MgLaAgSi₂ in No. 119
functional: MACE-MPA-0 (machine-learned potential)
remark: without LO-TO splitting
highest zone-center phonon frequency: 409 cm-1

Ba2TiMnO6 in Fm-3m
functional: HSE06
remark: not the ground state; without LO-TO splitting
highest zone-center phonon frequency: 734 cm-1

hR24-WB3 in R-3m
functional: PET-OMat-S (machine-learned potential)
remark: without LO-TO splitting
highest zone-center phonon frequency: 987 cm-1

Sn₂Ge₃S₂Se₃ in No. 160, pressure: 0.5 GPa
functional: PBEsol
remark: without LO-TO splitting
highest zone-center phonon frequency: 238 cm-1

lanthanum tantalate (LaTaO₄) in No. 88, biaxial ε∥ = +2.4%, (001) plane
functional: PET-OMat-S (machine-learned potential)
remark: without LO-TO splitting
highest zone-center phonon frequency: 786 cm-1
experiment: unstrained LaTaO4 (P21/c): highest zone-centre phonon = 832 cm⁻¹ (polycrystal, 97.5% dense, infrared reflectivity fit)

MoPt2Au in P4/mmm, on the lattice of MoPt2Cu
functional: HSE06
remark: without LO-TO splitting
highest zone-center phonon frequency: 276 cm-1

Zr₂Pt₂AlSb in No. 122
functional: HSE06
remark: without LO-TO splitting
highest zone-center phonon frequency: 312 cm-1

Ca₄Zn in No. 87
functional: HSE06
remark: without LO-TO splitting
highest zone-center phonon frequency: 176 cm-1